{"compound": "demicheleite-(Br) (bismuth sulfobromide)", "space_group": "Pnma", "method": "r²SCAN+rVV10", "formation energy per atom [eV per atom]": -0.66, "measured": "formation enthalpy = -168.2 kJ/mol (powder, 298 K, decomposition pressure measurements)"}
{"compound": "IrCe", "space_group": "Cmcm", "method": "r²SCAN+rVV10", "formation energy per atom [eV per atom]": -0.81}
{"compound": "Ra2TeF2", "space_group": "I4/mmm", "method": "r²SCAN+rVV10", "formation energy per atom [eV per atom]": -3.29}
{"compound": "cubic antiperovskite Ca3SiO", "method": "r²SCAN+rVV10", "formation energy per atom [eV per atom]": -1.67}
{"compound": "InOI", "space_group": "Pmmn", "method": "HSE06+D3", "formation energy per atom [eV per atom]": -1.17}
{"compound": "Ta2RhCuS4", "space_group": "P-1", "system": "no spin", "method": "r2SCAN meta-GGA", "formation energy per atom [eV per atom]": -0.83}
{"compound": "antiperovskite SnHo3C", "method": "DFT (PBEsol)", "formation energy per atom [eV per atom]": -0.70}
{"compound": "Pt3Hf", "space_group": "P63/mmc", "method": "r2SCAN meta-GGA", "formation energy per atom [eV per atom]": -1.12}